{"formula": "orthorhombic GaY", "sg": "Cmcm", "xc": "PBE", "formation energy [eV per atom]": -0.67, "lab value": "formation enthalpy = -140 kJ/mol (powder, high-temperature direct synthesis calorimetry)"}
{"formula": "CoSn-type InNi", "xc": "r²SCAN", "net magnetic moment [μB per atom]": 0.00}
{"formula": "rhombohedral Fe2S3", "sg": "R-3c", "xc": "PBE, unrelaxed", "mean altermagnetic splitting in PBE [eV]": 0.060, "largest altermagnetic splitting in PBE [eV]": 0.64, "spin polarisation of a current along its best direction in PBE [%]": 0.0, "largest site moment in PBE [μB]": 2.69}
{"formula": "orthorhombic PdMnF4", "sg": "Cmmm", "xc": "r2SCAN+U", "energy above competing phases [meV/atom]": 14}
{"formula": "monoclinic VCr2S4", "sg": "C2/m", "xc": "r²SCAN", "largest atomic moment [μB]": 2.62, "magnetisation [T]": 0.00, "lead of parallel spins over the best other order [meV per magnetic atom]": -121.4}
{"formula": "Tb6OsIr", "sg": "I222", "case": "no spin", "xc": "r²SCAN", "volume [Å³ per atom]": 26.0}
{"formula": "orthorhombic Mn2LiO4", "sg": "Imma", "xc": "r2SCAN+U", "remark": "the magnetic order is undecided", "magnetisation [T]": 0.50, "lead of parallel spins over the best other order [meV per magnetic atom]": -8}
{"formula": "orthorhombic RhBC3N3", "sg": "Imma", "case": "spin-paired calculation", "xc": "r²SCAN", "density [g/cm³]": 3.58, "cohesive energy [eV/atom]": 6.05, "states at Fermi level [per eV per atom]": 0.064}